DFT results

formula, symmetry, case, method, theoretical smallest direct gap [eV], lab value
WZ InP, -, -, HSE, 1.091, "InP (P63mc): band gap = 1.42 eV (nanostructure, 300 K, photoluminescence)"
Al2AsSb, P3m1, +2% uniaxial strain along [1-100], GW (G0W0 from PBE), 1.090, -